First-principles data

Q: What does r2SCAN+rVV10 give for KAg2SbS4 [I-42m]?
A: The E_f is -0.48 eV per atom.

When CsBr (Pm-3m) is measured, the formation enthalpy is -405.8 kJ/mol (298.15 K, evaluated thermochemical data).
Task: estimate the r2SCAN result for CsCl-type cesium bromide [Pm-3m].
Answer: E_f -2.03 eV per atom

Task: estimate the HSE06 result for Ba2AuAsF2 [P63/mmc].
Answer: E_f -2.48 eV per atom

Q: What does r2SCAN+U give for NaCrB2O5 [P-1]?
A: The E_f is -2.44 eV per atom.

Q: What does PBE give for TaO2 (tantalum dioxide) [I4/mcm] (nonmagnetic calculation)?
A: The E_f is -2.15 eV per atom.

Q: What does rev-vdW-DF2 give for MoO2(OH) [Cmc21]?
A: The E_f is -1.64 eV per atom.

Task: estimate the r2SCAN+rVV10 result for BaAs2O6 [P-31m].
Answer: E_f -1.97 eV per atom

Task: estimate the r2SCAN result for CaZn(CO3)2 [R32] (nonmagnetic calculation).
Answer: E_f -1.96 eV per atom

Task: estimate the r2SCAN+rVV10 result for Hg2O [C2/c].
Answer: E_f -0.27 eV per atom

Q: What does r2SCAN+rVV10 give for Cu2HfBr6 [R-3]?
A: The E_f is -1.00 eV per atom.

Q: What does r2SCAN give for K2Ni(PO4)(OH) [P21/m]?
A: The E_f is -1.96 eV per atom.

Q: What does r2SCAN+rVV10 give for Y2Ni2BeGe2 [I4/mmm]?
A: The E_f is -0.48 eV per atom.

Q: What does r2SCAN give for SrCaCu2 [Amm2]?
A: The E_f is -0.06 eV per atom.

Task: estimate the r2SCAN+rVV10 result for RbLiPtTe2 [P21/m].
Answer: E_f -0.83 eV per atom

Q: What does r2SCAN give for Mg3Ag [Pm-3n]?
A: The E_f is -0.04 eV per atom.

Task: estimate the r2SCAN result for Li5SeS2 [P3m1].
Answer: E_f -1.34 eV per atom

Task: estimate the r2SCAN result for PtSiS [Pca21].
Answer: E_f -0.83 eV per atom

Task: estimate the r2SCAN+rVV10 result for Eu2SBr2 [P-3m1].
Answer: E_f -2.34 eV per atom

Measurements on Na2WO4 (Fd-3m) find a formation enthalpy of -1543.9 kJ/mol.
Task: estimate the PBE result for Na2WO4 (sodium tungstate) [P2/c].
Answer: E_f -2.06 eV per atom

Q: What does r2SCAN+U give for Ba2NiTeO6 [Fm-3m]?
A: The E_f is -2.20 eV per atom.

Q: What does r2SCANh give for KCuO2 (potassium cuprate(III)) [Cmcm]?
A: The E_f is -1.13 eV per atom.

Q: What does r2SCAN give for KTaWO6 [P41]?
A: The E_f is -2.68 eV per atom.

Q: What does r2SCAN+rVV10 give for SrPbBr4 [P21]?
A: The E_f is -1.73 eV per atom.

Task: estimate the r2SCAN result for K3Sc2Sb3 [C2/m].
Answer: E_f -0.80 eV per atom

In the lab, CrF2 (P21/c) shows a formation enthalpy of -778 kJ/mol (298 K).
Q: What does r2SCAN give for CrF2 (chromium(II) fluoride) [P42/mnm]?
A: The E_f is -2.66 eV per atom.

Q: What does r2SCAN give for Cu2MnSiTe4 [Pmn21]?
A: The E_f is -0.23 eV per atom.

Q: What does r2SCAN give for Cr3OsO8 [C2/m]?
A: The E_f is -1.95 eV per atom.

Task: estimate the r2SCAN result for Cs2Ti2O5 (cesium dititanate) [C2/m].
Answer: E_f -2.91 eV per atom

Experiment gives Mn(OH)2 (P-3m1) a formation enthalpy of -166.8 kcal/mol (298 K, precipitated).
Q: What does PBE give for pyrochroite (manganese(II) hydroxide)?
A: The E_f is -1.09 eV per atom.

Task: estimate the r2SCAN+U result for Cs2MnCl6 [Fm-3m].
Answer: E_f -1.68 eV per atom

Q: What does r2SCAN give for Sr2Ca2Bi2O [I4/mmm]?
A: The E_f is -1.78 eV per atom.

Task: estimate the r2SCAN result for BaCr2F7 [Cc].
Answer: E_f -3.35 eV per atom